ordered Cd0.125Hg0.25Zn0.625Te (Pm, No. 6) | Stillinger-Weber (force field) | volume per atom: 30.3 Å³/atom
ordered In0.5Al0.5As0.5Sb0.5 (P3m1, No. 156) | MACE-MPA-0 (machine-learned potential) | min. optical phonon freq. at Γ (imag. as negative): 44.87 1/cm
ordered Zr0.75Ti0.25Se2 (Pmm2, No. 25) | PBEsol | crystal density: 5.141 g/cm³ | mean nearest-neighbour distance: 2.554 Å | length of lattice vector a: 3.686 Å | unit cell dimension b: 10.55 Å | cell parameter along the c axis: 7.919 Å | average distance from the Se site to the atoms in its nearest-neighbour shell: 2.879 Å
PtRuSr (Imma, No. 74), keeping the SrFePt lattice | PBE | DOS near EF (about ±0.2 eV): 0.870 states/eV per atom
CoNi2Pt (Cmmm, No. 65) | PBEsol | DOS near EF (about ±0.2 eV): 1.385 states/eV per atom | Fermi-surface average of vF: 2.499 10⁵ m/s | spin polarisation near the Fermi level: -68.82 % | largest on-site spin moment: 1.841 Bohr magnetons
Sr2AuCrO4 (P4/mmm) | PBEsol (remark: not the ground state) | largest on-site spin moment: 3.331 Bohr magnetons
BiTaSe4 (Cmmm) | MACE-MPA-0 (machine-learned potential) | ΔHf: -0.38 eV per atom
MnNi6Pt5 (P4/mmm, No. 123), +1% isotropic strain within the (001) plane | r2SCAN | out-of-plane strain ε⊥ for the (001) orientation: -1.518 %
HfSiC2 (P3m1) | PET-OMat-S (machine-learned potential) | elastic modulus C44: 13.34 GPa | ν_VRH: 0.371
rutile GeO2 (P42/mnm), started as Pnnm | PBE+D3(BJ) | theoretical minimum direct energy gap: 1.239 eV [expt.: band gap = 4.6 eV (rutile, single crystal, spectroscopic ellipsometry)]
CrGa4 (C2/m, No. 12), -1% isotropic strain within the (001) plane | PBE | volume per atom: 15.9 Å³/atom
cubic cuprous selenide | r2SCAN | longitudinal sound speed in the polycrystalline material: 3.749 km/s | vt (polycrystal): 0.851 km/s | θD from the mean sound velocity: 114.8 K [expt.: Debye temperature = 235 K (α)]